Crystal & Symmetry & Case & Method & Remark & Result & measured \\
\hline
silver gallium telluride AgGaTe$_2$ & P$\bar{4}$m2, #115 & - & r²SCAN & - & atomic volume 31 Å^3/atom & AgGaTe2 (I-42d): volume 29.51 Å³/atom (diffraction) \\
zinc tin phosphide ZnSnP$_2$ & Cm, #8 & - & r²SCAN & - & calculated bandgap energy 0.9 eV & ZnSnP2 (I-42d): band gap 1.45 eV (298 K) \\
La-Au-Al compound LaAuAl$_6$ & P4/mmm, #123 & - & r²SCAN & - & total magnetic moment per atom 0.0 μB/atom & - \\
HfPt2 & I4/mmm & - & r²SCAN & - & K$_0$ 209 GPa & - \\
AlGeSe & P$\bar{3}$m1, #164 & - & G₀W₀@r2SCAN (with r2SCAN's spin-orbit coupling added) & - & calculated G0W0+SOC direct band gap 1.69 eV; calculated E$_g$,dir − E$_g$ (G0W0+SOC) 0.35 eV & - \\
nickel zinc arsenide NiZnAs & P$\bar{4}$2m, #111 & H interstitial defect (H$_\text{i}$) & r²SCAN & - & binding energy of a single interstitial H atom -0.82 eV; volume occupied by a single inserted H atom 3.7 Å3; ΔM$_{tot}$ of the cell on adding one H atom 0.00 Bohr magnetons & - \\
tantalum niobium carbide Ta$_3$Nb$_2$C$_5$ & I4/mmm, #139 & - & r²SCAN & - & total magnetic moment per atom 0.0 μB/atom & - \\
2H-GaSb(21$\bar{3}$0) surface & - & - & r2SCAN+rVV10 & - & E$_{surf}$ 0.6 J/m2 & - \\
barium neodymium indium oxide Ba$_3$NdInO$_6$ & R$\bar{3}$c, #167 & - & HSE06 & 4f levels left out & calculated minimum direct energy gap 3.90 eV & - \\
AlBN$_2$ & Pna2$_1$, #33 & H interstitial defect (H$_\text{i}$) & r²SCAN & - & binding energy of a single interstitial H atom -2.83 eV; volume occupied by a single inserted H atom 5.8 Å3; ΔM$_{tot}$ of the cell on adding one H atom 1 Bohr magnetons & - \\
O$_6$Si$_2$Sn & P$\bar{1}$, #2 & - & r2SCAN+rVV10 & - & crystallographic density D$_x$ 3.96 g/cc; ΔE vs. competing phases 117 meV atom⁻¹; cohesive energy (E$_{coh}$) 5.93 eV atom⁻¹ & - \\
cadmium indium phosphide Cd$_7$InP$_{16}$ & P1, #1 & - & r2SCANh & - & total magnetic moment per atom 0.0 μB/atom & - \\